Calculated properties

GGA-PBEsol gives PtNi3Al4 [P4/mmm, tetragonal] (applied [001]–[110] shear of +5.4%) a density of states within about 0.2 eV of the Fermi level of 0.406 states/eV per atom, an energy relative to the unstrained cell of 12.30 meV/atom and a shear stress of 6.117 GPa.
rSCAN predicts that TaMoS4 [Cm] (+1.5% biaxial strain in the (100) plane) has a density of states within about 0.2 eV of the Fermi level of 0.410 states/eV per atom.
GGA-PBEsol gives Pb2HfNbO6 [Fm-3m, cubic] a density of states within about 0.2 eV of the Fermi level of 0.412 states/eV per atom.
vdW-DF predicts that ZrSeTe [P-6m2, hexagonal] (in the unit cell of MoSeTe) has a density of states within about 0.2 eV of the Fermi level of 0.762 states/eV per atom.
GGA-PBEsol gives Ni3Sn2Bi2 [C2/m, monoclinic] ((001)-plane biaxial strain: +4.5%, cell clamped out of plane) a density of states within about 0.2 eV of the Fermi level of 0.547 states/eV per atom, an energy relative to the unstrained cell of 44.55 meV/atom and a mean in-plane stress, positive in tension of 7.445 GPa.
GGA-PBEsol gives TaVC [P3m1, trigonal] a density of states within about 0.2 eV of the Fermi level of 0.390 states/eV per atom, a mean Fermi velocity of 2.597 10⁵ m/s, a Drude plasma energy (mean over directions) of 2.583 eV, a Drude plasma energy (in the basal plane) of 2.508 eV, a resistivity times mean free path, ρλ (mean over directions) of 26.26 10⁻¹⁶ Ω m² and a resistivity times mean free path, ρλ (in the basal plane) of 27.82 10⁻¹⁶ Ω m².
GGA-PBEsol gives HfTaN2 [P4/nmm] a density of states within about 0.2 eV of the Fermi level of 0.357 states/eV per atom.
Measurements on Ni2MnIn (Fm-3m) find an ordered moment of 3.7 μB (for Mn, 15 K, XMCD). r²SCAN predicts that Ni2MnIn [Fm-3m, cubic] has a density of states within about 0.2 eV of the Fermi level of 0.688 states/eV per atom, a mean Fermi velocity of 4.602 10⁵ m/s, a spin polarisation near the Fermi level of -48.84 % and a largest spin moment on one atom of 3.724 μB.